Calculated properties

We ran HSE12 on Cr2AgCu in P4/mmm (remark: doubtful: it relaxed to a cell whose proportions differ from the given one's by over 8%) and found that its calculated band gap is 0.00 eV.

When C4H5N3O5 in P-1 (+1.5% biaxial strain parallel to (001)) is calculated with HSE06+D3, the calculated band gap is 3.77 eV.

When Mo3SSe5 in Cm (+1.5% biaxial strain in (001), no Poisson relaxation) is calculated with GFN1-xTB (tight binding), the calculated band gap is 1.24 eV.

We ran DFT-r2SCAN on GaAlBAs2P in P1 (P1 order with 56% unlike pairs) and found that its calculated band gap is 0.86 eV.

When Ti3MoRu2 in P4/mmm is calculated with DFT-HSE06, the calculated band gap is 0.00 eV.

When Hf2InN in P6_3/mmc is calculated with DFT-HSE06, the calculated band gap is 0.00 eV.

We ran DFT-HSE06 on Ba2HgSe2F2 in P-4m2 and found that its calculated band gap is 2.14 eV.

When SnMn2SeS2 in C2/m is calculated with HISS (remark: not the ground state), the calculated band gap is 0.00 eV.

We ran HISS on Si2H2Cl4 in P2_1/c (at 4 gigapascals) and found that its calculated band gap is 6.18 eV.

When Cs4MgAs2 in R-3m is calculated with DFT-PBEsol, the calculated band gap is 0.42 eV.

When PtPdV6Si4 in Pm (-3% uniaxial strain along [010]) is calculated with HSE12s, the calculated band gap is 0.00 eV.

We ran DFT-HSE06 on Mn5CoNi in R3m (-2% biaxial strain in the (0001) plane) and found that its calculated band gap is 0.00 eV.

When Cu7Cd in Fm-3m (at 10 gigapascals) is calculated with WC, the calculated band gap is 0.00 eV.

When Ca2MgAg4In3 in P-4m2 is calculated with DFT (LDA), the calculated band gap is 0.00 eV.

When Pt3Te2 in R32 (+1.5% biaxial strain in the (11-20) plane) is calculated with DFT-HSE06, the calculated band gap is 0.00 eV.

When SrRu2S6 in P-31m is calculated with SOGGA11, the calculated band gap is 0.00 eV.

When ordered Ta0.2Nb0.8 in I4/m is calculated with DFT-HSE06, the calculated band gap is 0.00 eV.

When NbPt3 in P21/m (-3.6% biaxial strain in the (010) plane, other dimensions held) is calculated with DFT-r2SCAN, the calculated band gap is 0.00 eV.

We ran revTPSS on Zr4Al in I4/mmm and found that its calculated band gap is 0.00 eV.

We ran DFT-r2SCAN on Cu2SnSe2Te in Imm2 and found that its calculated band gap is 0.00 eV.

When Pb3SnSe4 in C2/m is calculated with DFT-HSE06, the calculated band gap is 0.48 eV.

We ran DFT (LDA) on CoNiAl3 in Imm2 (-0.5% biaxial strain in the (100) plane) and found that its calculated band gap is 0.00 eV.

We ran DFT-r2SCAN on Co3Ni2 in P4/mmm (+2.25% biaxial strain parallel to (110)) and found that its calculated band gap is 0.00 eV.

When C4H9Sb7 in P21/m is calculated with rVV10, the calculated band gap is 0.00 eV.

We ran B1WC on Pb2ZnO2Cl2 in C2/m and found that its calculated band gap is 3.47 eV.

When WBO4 in I-4 is calculated with DFT-r2SCAN, the calculated band gap is 0.00 eV.

We ran DFT-HSE06 on Y4Li4Se3STe4 in Pm and found that its calculated band gap is 2.56 eV.

We ran GFN1-xTB (tight binding) on 1T-TiS2 in P-3m1 (+1% uniaxial strain along [0001]) (remark: doubtful: it relaxed to a cell whose proportions differ from the given one's by over 8%) and found that its calculated band gap is 0.00 eV. Experimentally, unstrained TiS2 (C6 (CdI2 type), P-3m1) has an optical gap of 0.7 eV (298 K, near-stoichiometric, slightly Ti-rich).

We ran DFT-HSE06 on CdZrF6 in P-31c (-1.5% biaxial strain in the (0001) plane) and found that its calculated band gap is 8.08 eV.

When LaF3 in P63/mmc is calculated with DFT-PBEsol, the calculated band gap is 6.03 eV. In the lab, LaF3 (P-3c1) shows an optical gap of 10.1 eV (295 K, synchrotron VUV absorption edge).

We ran r²SCAN+SOC on TaMoAuAl5 in Pmm2 (-0.5% biaxial strain parallel to (100)) and found that its calculated band gap is 0.00 eV.

When Fe4CoAl5 in P4/mmm is calculated with PBEsol+DMFT, the calculated band gap is 0.00 eV.